DFT results

Within r2SCAN, PrRuSi (space group P4/nmm) is found to have a crystallographic density Dx of 7.14 g/cm^3, a formation energy with respect to competing phases of -38 meV/atom and a N(EF) of 0.65 per eV per atom. Within r2SCAN, YbRhGe(101) surface (space group Pnma, orthorhombic) is found to have a WF of 2.84 eV. Tc3As7 (space group Im-3m, cubic) was studied in r2SCAN, where its cell volume per atom equals 16.8 A^3/atom. Within r2SCAN, GaTeCl (space group Pnnm) is found to have an E_f of -0.86 eV atom⁻¹. GdIBrCl (space group Cmc21, orthorhombic) was studied in r2SCAN+rVV10, where its energy cost of exfoliation per unit area (ΔE_exf) equals 14.2 meV Å⁻². Na4MgGe2Se6 (space group C2, monoclinic) was studied in HSE06, where its calculated bandgap energy equals 3.07 eV. Measurements on Na4MgGe2Se6 (C2) find a band gap of 2.53 eV (UV-vis-NIR diffuse reflectance). The (10-10) surface of Mg3TeO6 (space group R-3) was studied in r2SCAN, where its specific surface energy equals 1.53 J m-2. The (001) surface of Ni4BiSb3 (space group Pmm2) was studied in RPBE, where its DFT (RPBE) adsorption energy for H* equals -0.14 eV, its adsorption energy of CH3 calculated with the RPBE functional equals 1.06 eV and its RPBE adsorption energy of H relative to that of CH3 equals -1.20 eV. 2H-WS2 (space group P63/mmc, hexagonal) was studied in HSE06, where its calculated minimum direct energy gap equals 2.24 eV. Measurements on it find a smallest direct gap of 1.97 eV (roughly, as the A exciton's energy, at an unstated temperature, by spectroscopic ellipsometry, on exfoliated multilayer flakes). Within r2SCAN, AcCuTe2 (space group P21/c, monoclinic) is found to have a crystallographic density Dx of 7.47 g/cm^3, a formation energy with respect to competing phases of 61 meV/atom and an E_coh of 4.18 eV atom⁻¹. Os2AgGaAl2 (space group P4mm, tetragonal) was studied in r2SCAN, where its E_f equals -0.24 eV atom⁻¹. Within r2SCAN, Nb3NiSi3 (space group Immm) is found to have a formation energy with respect to competing phases of 35 meV/atom and a N(EF) of 0.19 per eV per atom. ZnO, doped with 10^19 cm⁻³ Li, grown at 1300 °C with anion share 1 and 10^0 bar of hydrogen, annealed at 800 °C was studied in VASP (PBEsol) (remark: hydrogen from H2 or its compound with the anion, whichever gives it the lower chemical potential), where its Fermi level EF at T = 300 K equals 0.130 eV, its acceptor ionization energy equals 0.234 eV, its base-10 logarithm of the compensating charge per cubic centimeter equals 13.31, its log10 of the solid solubility limit in atoms/cm³ equals 21.48 and its μ − μ_sat equals -1.29 eV. SrPb2O2Cl2 (space group C2/m, monoclinic) was studied in HSE06+D3, where its net magnetization equals 0.00 Bohr magnetons per atom. Cs2PbB6O12 (space group R-3c, rhombohedral) was studied in HSE06, where its calculated minimum direct energy gap equals 4.80 eV. Ce2SnS5 (space group Pbam, orthorhombic) was studied in r2SCAN, where its crystallographic density Dx equals 5.23 g/cm^3, its formation energy with respect to competing phases equals 10 meV/atom, its E_coh equals 4.94 eV atom⁻¹ and its N(EF) equals 0.46 per eV per atom. V4CuGe2As (space group I4/mcm, tetragonal) was studied in r2SCAN, where its net magnetization equals 0.00 Bohr magnetons per atom. Within r2SCAN+rVV10, CdGaI3 (space group R-3, rhombohedral) is found to have a crystallographic density Dx of 5.12 g/cm^3, a formation energy with respect to competing phases of 79 meV/atom and an E_coh of 2.24 eV atom⁻¹. Mg2HfCo4B4 (space group I4/mmm, tetragonal) was studied in r2SCAN, where its crystallographic density Dx equals 7.08 g/cm^3, its formation energy with respect to competing phases equals 59 meV/atom, its E_coh equals 5.21 eV atom⁻¹ and its N(EF) equals 0.40 per eV per atom. Within r2SCAN, IrZn(211) surface (space group Pm-3m, cubic) is found to have a WF of 4.94 eV. Within HSE with 33% exact exchange, CuInSe2, doped with 10^15.7 cm⁻³ Li, grown at 640 °C with anion share 1 and copper share 0.8 is found to have an acceptor ionization energy of 0.0386 eV and a μ − μ_sat of -1.11 eV. ThNCl (space group P4/nmm, tetragonal) was studied in vdW-DF-cx, where its calculated bandgap energy equals 2.29 eV. Experimentally, it has a band gap of 3.79 eV (UV-vis diffuse reflectance). Pt3Rh/Pt(111) at −1% strain was studied in our DFT code (PBE), where its d-band centroid equals -2.30 eV, its lowest energy of exchange with the subsurface layer equals -0.33 eV, its deviation of OH above the scaling line equals 0.20 eV, its η_ORR equals 0.990 V and its overpotential η of hydrogen evolution equals 0.34 V. Within VASP (LDA), Ge with an initial P concentration of 3×10²⁰ cm⁻³ to a depth of 30 nm and a bulk Al concentration of 1×10¹⁷ cm⁻³ after 10 s of diffusion at 800 °C is found to have an active dopant concentration at zero depth of 7.38 10¹⁹ cm⁻³.